DFT results

| formula | symmetry | system | functional | remark | result | experiment |
|---|---|---|---|---|---|---|
| indium(II) sulfide | Pnnm, No. 58 | (010) in-plane biaxial strain of -1.5% | DFT (PBEsol) | doubtful: it relaxed to a cell whose proportions differ from the given one's by over 8%; without LO-TO splitting | highest optical phonon frequency at Γ 314 cm-1 | unstrained InS (Pnnm): highest zone-centre phonon = 317.6 cm⁻¹ (single crystal, 300 K, Raman scattering) |
| Nb4PdAg | Cmmm, No. 65 | - | DFT (PBEsol) | - | Debye temperature from elastic constants 351.3 K | - |
| Hf2SnGeO8 | I-4m2 | - | r2SCAN meta-GGA | - | mean atomic volume 12.3 Å³ per atom | - |
| BSiAsN4 | R3, No. 146 | - | DFT-LDA | - | calculated minimum direct band gap 4.090 eV | - |
| SnGe6C | P3m1 | +1.5% uniaxial strain along [0001] | HSE06 hybrid DFT | - | mean atomic volume 21.7 Å³ per atom | - |
| B2NP | Pmn21, No. 31 | uniaxial strain ∥ [010]: -2.25% | DFT (PBEsol) | - | softest optical mode frequency at q = 0 (negative if unstable) 205.6 cm-1; direction-averaged lattice contribution to the thermal conductivity at 300 K 80.95 W/(m K); average lattice thermal conductivity of the isotopically pure crystal at 300 K 85.68 W/(m K) | - |
| NbTa2W3 | P4/mmm | - | r2SCAN meta-GGA | - | bulk resistivity at room temperature 7.0 μΩ·cm | - |
| LaScS2 | R-3m | on the lattice of LaYS2 | DFT (PBEsol) | - | calculated energy gap 0.00 eV | - |